mBJ predicts that cubic Sr-Cu-Bi compound Sr2CuBi (Fm-3m) (remark: doubtful: the gap is so narrow that the bands may be inverted) has an effective mass of electrons of 0.16 m₀.

DFT (PBEsol) predicts that orthorhombic strontium copper silicide (SrCuSi2) (Cmcm) has an electronic DOS in a window of about ±0.4 eV centered on the Fermi energy of 0.347 states/eV per atom.

DFT (PBEsol) gives orthorhombic hafnium germanide (HfGe2) (Cmcm) a volume of 17 A^3/atom. In the lab, it shows a volume of 18.03 Å³/atom (diffraction).

DFT (PBEsol) gives tetragonal tantalum silicide (TaSi2) (I4/mmm) an electronic DOS in a window of about ±0.4 eV centered on the Fermi energy of 0.282 states/eV per atom.

vdW-DF3-opt2 gives monoclinic HgZnAs2P2 (C2) (periodic 1/1 multilayer) an electronic DOS in a window of about ±0.4 eV centered on the Fermi energy of 0.100 states/eV per atom.

PBEsol+DMFT gives tetragonal strontium calcium rhodium oxide (SrCaRh2O2) (P-4m2) (periodic 1/1 multilayer) a largest paramagnetic-state d-shell local moment at long times of 0.283 μ_B, a largest instantaneous d-electron local moment of 1.165 μ_B and a quasi-particle mass in units of the bare band mass of 1.398.

r2SCAN meta-GGA predicts that orthorhombic SiC (Cmmm) has a computed bandgap of 0.0 eV. Experimentally, SiC (2H, P63mc) has a band gap of 3.33 eV (indirect).

SCAN+rVV10 gives AuSF (C2/m) (remark: doubtful: it includes the strain energy of another functional's geometry) a formation energy from the elements of -0.5 eV atom⁻¹.